Calculated properties

[PBE+D3(BJ)] orthorhombic BiSbS3 (Pnma), isolated sheet, 1 layer: cleavage energy = 0.62 J m-2
[r2SCAN+D3(BJ)] Bi5SbTe6 (P3m1), neutral Bi vacancy (site 2 of 5), 36-atom cell (remark: doubtful: the moment doesn't fit the electron count, so bands are partly filled on this k-mesh): M_tot per cell = 0.850 Bohr magnetons, maximum local spin moment = 0.102 Bohr magnetons
[RPBE] monoclinic hafnium oxide, (010) slab, 5.2 Å film (remark: doubtful: it includes the strain energy of another functional's geometry): specific surface energy = 2.23 J m-2
[PBEsol] SbSe3 (P4/mmm): volume per atom = 23.6 Å^3/atom
[r²SCAN] tetragonal IrLaGe3 (I4mm), (100) slab, 8.9 Å film: average DOS within approximately ±0.2 eV of the Fermi level = 0.436 states/eV per atom
[PBE] orthorhombic ordered Cd0.25Mg0.75Se0.5Te0.5 (Cmm2): formation energy from the elements = -0.92 eV atom⁻¹
[r²SCAN] monoclinic Ni2Co3Si10 (C2/m), (100) slab, 10.8 Å film: work function φ = 5.03 eV
[B3LYP] tetragonal InAlZnSe4 (I-4), point defect N_Se, 1 in 20: theoretical gap between the highest occupied and lowest unoccupied levels = 1.581 eV, M_tot per cell = 1 Bohr magnetons, maximum local spin moment = 0.552 Bohr magnetons
[PBEsol] β-lithium aluminate: volume per atom = 10.1 Å^3/atom; vs experimental value: LiAlO2 (P41212): volume = 10.43 Å³/atom (345 K, diffraction)
[PBEsol] monoclinic Fe6Mn (C2/m) (remark: doubtful: it includes the strain energy of another functional's geometry): formation energy from the elements = 0.05 eV atom⁻¹
[PBEsol] trigonal ZnBeS2 (P3m1), neutral point defect S_Be, under -3% of biaxial strain in the (0001) plane, 36-atom cell, from the pure elements (remark: doubtful: it includes the strain energy of another functional's geometry): defect formation enthalpy ΔH_f = 4.12 eV
[LDA] orthorhombic Pt2Nb (Immm), (001) slab, 8.5 Å film (remark: doubtful: it includes the strain energy of another functional's geometry): specific surface energy = 2.79 J m-2
[PBEsol] SrZrPd2Sb2 (R3m), neutral Zr-on-Sb antisite (3-fold site), 24-atom cell: average outward breathing displacement of the defect's nearest neighbours = -0.156 angstrom, greatest distance moved by any host atom = 0.408 angstrom
[MS2] α-KHF2 (I4/mcm), neutral K vacancy, 32-atom cell, from the pure elements (remark: doubtful: it includes the strain energy of another functional's geometry): defect formation enthalpy ΔH_f = 7.10 eV
[PBE+D3(BJ)] 4H-tin diselenide (P63mc), isolated sheet, 3 layers: cleavage energy = 0.37 J m-2
[r²SCAN] beta-Ni2ThP2, (100) slab, 6.1 Å film: work function φ = 4.00 eV
[PBEsol] tetragonal Ru2VTa (P4/mmm): volume per atom = 14.3 Å^3/atom
[PBE] rhombohedral ordered In0.6Ga0.4As0.2Sb0.8 (R3m), (11-20) slab, 4.5 Å film: electron affinity (EA) = 3.81 eV
[LDA] Sc6In2CN (Fm-3m), Pb substituting for In, 1 in 8 (remark: doubtful: it includes the strain energy of another functional's geometry): ΔE_sub = -0.17 eV
[LDA] monoclinic AlGaO3 (Cm), neutral point defect Al_Ga (4-fold site), 30-atom cell, from the pure elements (remark: doubtful: it includes the strain energy of another functional's geometry): defect formation enthalpy ΔH_f = -2.83 eV
[HSE06] trigonal Hg3S2Te (P3m1): theoretical gap between the highest occupied and lowest unoccupied levels = 0.000 eV
[PBEsol] NiFeBeSi, film, in (110) orientation,, about 8 Å thick, with Zn for the outermost Be: work function φ = 4.85 eV
[r²SCAN] HfTi5N6 (P-1), Nb substituting for Ti (site 1 of 3), 1 in 15: a = 3.045 angstrom, b lattice parameter = 6.085 angstrom, c = 6.809 angstrom, mean dopant–neighbour distance over the 6 closest atoms = 2.204 angstrom, ΔV/V (per-atom volumes) = 0.700 %
[HSE06@PBE] ordered Al0.25Ga0.75Te0.25Se0.25S0.5, isolated sheet (remark: doubtful): IP = 5.61 eV